Calculated properties

Calculations on C3H9In in P42/n with r²SCAN+D3(BJ) (remark: doubtful) yield a reciprocal of the direction-averaged inverse hole effective mass of 2.793 m0.
Calculations on InLiZr4 in Cmmm with HSE06 hybrid DFT (remark: without LO-TO splitting) yield a maximum zone-center phonon frequency (no LO-TO splitting) of 350 1/cm.
Calculations on CdS4Sb2 in R-3m with r²SCAN+D3(BJ) yield an average volume per atom of 23.0 A^3/atom.
With AM05, we obtain for Co2MnPd2 in I4mm a calculated bandgap energy of 0.00 eV.
Calculations on Pt3Pd2In in Fddd (-1% biaxial strain in the (001) plane) with r2SCAN meta-GGA yield a DOS within ~0.4 eV of EF of 0.803 states/eV per atom and a mean biaxial stress (tension positive) of -2.706 GPa.
With HSE06+D3, we obtain for H2O6P2Zr in P-3m1 ((0001) in-plane biaxial strain of -1.6%) (remark: doubtful) a reciprocal of the direction-averaged inverse hole effective mass of 1.797 m0.
Calculations on B2Ir3U in P6/mmm with DFT (PBEsol) yield an average volume per atom of 13.2 A^3/atom. Measurements on it find a volume of 13.24 Å³/atom (diffraction).
Calculations on SrCu2SnSb2 in P-3m1 with PET-MAD-S 1.6 (machine-learned potential) yield a G_VRH of 25.26 GPa, an E_Hill of 65.40 GPa, an elastic tensor component C11 of 102.9 GPa, an elastic tensor component C12 of 54.51 GPa, an elastic tensor component C13 of 30.77 GPa and an elastic tensor component C33 of 64.22 GPa.